Calculated properties

formula	space group	case	experimental value	theory	remark	result
ScZrNi<sub>2</sub>Pb<sub>2</sub>	I-42d	-	-	r2SCAN	-	net spin moment 0.0 μB/atom
antifluorite sodium polonide	-	-	-	r2SCAN+rVV10	-	heat of formation -0.9 eV/atom
SiC (polytype 4H, dopant Ga, dopant concentration 10^17/cm³, growth temp. 1425 °C, anion share 0.8)	-	-	-	HSE06 defect energies in mass action	in holes, at the solubility limit	log10 of the doping limit in cm⁻³ 16.18
SrInSiH	P-3m1	-	-	r2SCAN+rVV10	-	cell volume per atom 21 Å³/atom
CdBrCl	P2/m	-	-	r2SCAN+rVV10	-	heat of formation -1.2 eV/atom
rutile PtO2	P42/mnm	-	-	r2SCAN	-	net spin moment 0.0 μB/atom
Pd<sub>3</sub>In<sub>3</sub>Ga<sub>4</sub>	Im-3m	-	-	r2SCAN+rVV10	-	ρ 8.44 g/cm³; ΔE vs. competing phases 13 meV/atom; cohesive energy (E<sub>coh</sub>) 3.76 eV/atom; N(E<sub>F</sub>) 0.22 per eV per atom
CaCeBi2O6	P2/m	-	-	r2SCAN with spin-orbit coupling	-	r2SCAN spin splitting at the valence band maximum 0.000 meV; r2SCAN Rashba coefficient α<sub>R</sub> at the valence band maximum 0.00 eV Å; spin splitting at the bottom of the conduction band with the r2SCAN meta-GGA 0.000 meV; Rashba parameter at the conduction band minimum (r2SCAN) 0.00 eV Å; ΔE<sub>valley</sub> (VBM, r2SCAN) 0.000 meV
BaAcTe<sub>2</sub>	R-3m	-	-	r2SCAN	-	ρ 6.38 g/cm³; ΔE vs. competing phases 1 meV/atom; cohesive energy (E<sub>coh</sub>) 4.46 eV/atom; N(E<sub>F</sub>) 0.45 per eV per atom
Tb<sub>2</sub>ScNi<sub>2</sub>	C2/m	-	-	r2SCAN	4f levels left out	calculated band gap 0.0 eV
VWSi<sub>4</sub>	P6<sub>4</sub>22	-	-	r2SCAN	-	net spin moment 0.0 μB/atom
Pd<sub>2</sub>PtSn<sub>3</sub>	Cmcm	-	-	r2SCAN	-	ρ 10.49 g/cm³; ΔE vs. competing phases 10 meV/atom; cohesive energy (E<sub>coh</sub>) 4.47 eV/atom; N(E<sub>F</sub>) 0.40 per eV per atom
BC<sub>2</sub>N	Amm2	-	-	r2SCAN+rVV10	-	heat of formation -0.5 eV/atom
Ba<sub>3</sub>Ir<sub>4</sub>Sn<sub>4</sub>	I-43m	-	-	r2SCAN+rVV10	-	cell volume per atom 25 Å³/atom
Cu3TaTe4	P-43m	interstitial H	-	r2SCAN, against HSE06's band edges	-	donor transition level below the conduction band minimum 1.18 eV; acceptor level of interstitial hydrogen above the valence-band maximum 0.98 eV; min(E<sub>T</sub> − E<sub>V</sub>, E<sub>C</sub> − E<sub>T</sub>) for the deepest defect level 0.80 eV
ThRhGe<sub>3</sub> (1 0 0)	I4mm	-	-	r2SCAN+rVV10	-	surface energy σ 1.3 J/m²
NiAuSb<sub>2</sub>	P-3m1	-	-	r2SCAN	-	net spin moment 0.0 μB/atom
BaBe<sub>2</sub>N<sub>2</sub>	I4/mcm	H in an interstitial position	-	the study of a defect (r2SCAN, against HSE06's band edges)	-	defect formation energy (DFE) with E<sub>F</sub> at the center of the band gap, under defect-favoring growth conditions 0.60 eV; formation energy of H_i⁺ at the VBM -0.56 eV
InAlSiSe<sub>4</sub>	I222	-	-	HSE06	-	net spin moment 0.0 μB/atom
LiNbO3-type PbZnO<sub>3</sub>	-	-	-	r2SCAN+rVV10	-	heat of formation -1.3 eV/atom
potassium chloroplatinite	P4/mmm	-	volume = 29.23 Å³/atom (diffraction)	r2SCAN+rVV10	-	cell volume per atom 28 Å³/atom
BaLa<sub>3</sub>Sn<sub>2</sub>	P4/nmm	-	-	PBE	-	cell volume per atom 37 Å³/atom
ScAlCO	R-3m	-	-	HSE06	-	calculated E<sub>g</sub> (direct) 0.77 eV
NaNi<sub>3</sub>O<sub>6</sub>	C2/m	element: Ni	-	PBEsol+U+V	-	average U value from linear response theory 9.77 eV; average metal–ligand intersite Hubbard V from linear response 1.36 eV; d-state share of the valence band edge calculated with PBEsol+U+V 13 %